DFT results

Q: What does HSE06 hybrid DFT give for FeZn4Zr5 (space group P4/mmm, No. 123) (remark: doubtful: it includes the strain energy of another functional's geometry)?
A: The heat of formation is -0.22 eV atom⁻¹.

Q: What does PBEsol+DMFT give for Fe6In2Pb3Sn (space group Imm2, No. 44) (at 9 GPa) (remark: not the ground state)?
A: The maximum PM-phase persistent d-shell moment is 1.631 μB, the largest instantaneous d-shell moment m_inst is 2.220 μB and the quasiparticle mass renormalization is 4.245.

Task: estimate the BEEF-vdW result for AgLi8 (space group I4/mmm, No. 139).
Answer: heat of formation -0.07 eV atom⁻¹

Task: estimate the r2SCAN+rVV10 result for CrP2Se6 (space group R3, No. 146).
Answer: density of states within about 0.2 eV of the Fermi energy 0.476 states/eV per atom, spin polarization near the Fermi level 87.87 % and largest local magnetic moment (spin contribution) 2.942 μB

Task: estimate the GGA-PBEsol result for AlAsGa2Sb2 (space group C2221, No. 20).
Answer: atomic volume 26.6 Å3/atom

Task: estimate the mBJ result for C10H12O8 (space group P-1, No. 2) (at 4.5 GPa) (remark: doubtful).
Answer: hole conductivity effective mass (directional harmonic mean) 9.257 m_e

Q: What does rVV10 give for CFI3 (space group Pnma, No. 62)?
A: The heat of formation is -0.33 eV atom⁻¹.

Task: estimate the optB88-vdW result for HgPb3S4 (space group P4/mmm, No. 123) (remark: doubtful: it includes the strain energy of another functional's geometry).
Answer: heat of formation -0.55 eV atom⁻¹

Task: estimate the DFT-LDA result for C2H4FNS (space group P-1, No. 2) (at 2 GPa) (remark: doubtful: this method may have relaxed the cell to another structure than the given one).
Answer: calculated band gap 2.39 eV

Task: estimate the SevenNet-0 (machine-learned potential) result for Ba2InSnP (space group P21/m).
Answer: bulk modulus B_0 27 GPa

Q: What does rVV10 give for C16H24Cl2N2O4 (space group P-1) (-1% biaxial strain in the (001) plane)?
A: The atomic volume is 8.4 Å3/atom.
When unstrained C16H24Cl2N2O4 (P-1) is measured, the volume is 8.71 Å³/atom (100 K, diffraction).

Q: What does HSE06+D3 give for C6H18SSi2 (space group C2/c, No. 15) (at 6 GPa)?
A: The cell parameter a is 17.22 Å, the unit cell dimension b is 5.021 Å, the c-axis length is 10.53 Å, the density ρ is 1.464 g/cm^3, the average distance from each atom to its closest neighbor is 1.180 Å and the d_min(H–first shell) is 1.083 Å.

Task: estimate the rVV10 result for hcp Ar (space group P63/mmc) (at 4 GPa).
Answer: atomic volume 25.5 Å3/atom

Q: What does OFR2 give for Ga2Ir2Mg (space group P4/mbm, No. 127) (at 6 GPa)?
A: The atomic volume is 14.5 Å3/atom.

Q: What does PET-OMAD-S (machine-learned potential) give for Cd2TaN3 (space group C2/m) (+1.6% uniaxial strain along [100])?
A: The strain energy is 2.041 meV atom⁻¹ and the σ (uniaxial, tension positive) is 3.274 GPa.

Task: estimate the r2SCAN meta-GGA result for AgPS3 (space group Immm, No. 71).
Answer: average electron effective mass 0.55 m_e

Q: What does GGA-PBEsol give for CoSiV (space group Pnma, No. 62) (+3% biaxial strain in the (010) plane)?
A: The density of states within about 0.4 eV of the Fermi energy is 0.766 states/eV per atom, the strain energy is 18.10 meV atom⁻¹ and the direction-averaged in-plane stress σ_ip (positive for tension) is 7.732 GPa.

Q: What does HSE06 hybrid DFT give for IrK4S4 (space group C2/m, No. 12) (remark: not the ground state)?
A: The heat of formation is -0.83 eV atom⁻¹.

Task: estimate the DFT-LDA result for NO3Y4 (space group Pm-3m, No. 221).
Answer: calculated band gap 0.00 eV

Task: estimate the HSE06+BSE result for HfO6PtSr2 (space group Fm-3m, No. 225) (at 2.5 GPa).
Answer: median optical excitation energy 7.310 eV

Q: What does PBEsol+SOC give for IrMn3 (space group P63/mmc, No. 194) (at 2 GPa)?
A: The density of states within about 0.2 eV of the Fermi energy is 1.068 states/eV per atom.

Q: What does GGA-PBEsol give for GeLaSbZn2 (space group P4/nmm, No. 129)?
A: The atomic volume is 21.7 Å3/atom.

Task: estimate the r2SCAN+D3(BJ) result for C2H8CdI2N4Se2 (space group P21/c, No. 14).
Answer: average electron effective mass 0.83 m_e

Q: What does PBEsol+SOC give for C5Si3TiV (space group P3m1, No. 156) (on the lattice of TiSi3TaC5)?
A: The density of states within about 0.2 eV of the Fermi energy is 0.334 states/eV per atom, the largest local magnetic moment (spin contribution) is 0.188 μB and the magnitude of the largest atomic orbital magnetic moment is 0.002 μB.

Task: estimate the DFT-LDA result for Sr2AlNbO6 (space group P4/mmm).
Answer: hole conductivity effective mass (directional harmonic mean) 1.228 m_e

Q: What does GGA-PBEsol give for MnNiSn4 (space group P4/mmm) (remark: not the ground state)?
A: The atomic volume is 20.3 Å3/atom.

Task: estimate the PET-OMat-S (machine-learned potential) result for Al4NiSn2Y (space group R-3m, No. 166).
Answer: bulk modulus B_0 72 GPa

Q: What does GGA-PBEsol give for CuGe6Y2 (space group Amm2, No. 38) (+2% uniaxial strain along [010], other dimensions held)?
A: The calculated band gap is 0.00 eV.

Q: What does MACE-MPA-0 (machine-learned potential) give for MgO8Sb4 (space group P-1, No. 2)?
A: The atomic volume is 15.0 Å3/atom.

Task: estimate the GGA-PBEsol result for InMo3O9 (space group P6mm, No. 183) (+3.6% uniaxial strain along [0001]).
Answer: calculated band gap 0.00 eV

Task: estimate the vdW-DF2 result for C3Ge4PbTa6 (space group R3m, No. 160) (remark: doubtful: it includes the strain energy of another functional's geometry).
Answer: heat of formation 0.50 eV atom⁻¹

Q: What does PBEsol+DMFT give for CoZn5Zr (space group P4/mmm, No. 123)?
A: The maximum PM-phase persistent d-shell moment is 0.345 μB, the largest instantaneous d-shell moment m_inst is 1.348 μB and the quasiparticle mass renormalization is 1.282.